compound  space group  functional  atomic volume [Å^3/atom]  lab value
LuOF  F-43m  DFT-r2SCAN  12  -
Lu₂Co₃Si  P6₃/mmc, No. 194  DFT-r2SCAN  15  -
Cr₄ReB₃  I4/mcm, No. 140  DFT-r2SCAN  10  -
Cu₂NiCrO₄  P2/m, No. 10  r²SCAN+U  11  -
VMnSi₄  P4/mmm, No. 123  DFT-PBE  12  -
NbVW₂  Fm3̄m, No. 225  DFT-r2SCAN  16  -
CsHgSbSe₃  P2₁/c, No. 14  r²SCAN+rVV10  33  -
Ce₃Sc₂Zr₂Cu₃  P4/mmm, No. 123  DFT-PBE  21  -
K₂MgHfS₄  P2/m, No. 10  r²SCAN+rVV10  23  -
Cs₂PbHf₂O₆  I4/mmm, No. 139  DFT-PBEsol  18  -
PON  R32, No. 155  DFT-r2SCAN  14  -
GaMo4Se8  R3m  DFT-PBE  21  volume = 20.19 Å³/atom (40 K, diffraction)
CsRbK₄O₃  Ama2, No. 40  DFT-r2SCAN  23  -
HgSe3S3  P-1  r²SCAN+rVV10  27  -
MnTi₂N₂  P4/nmm, No. 129  DFT-r2SCAN  10  -
ThMnCo₄  F4̄3m, No. 216  DFT-r2SCAN  14  -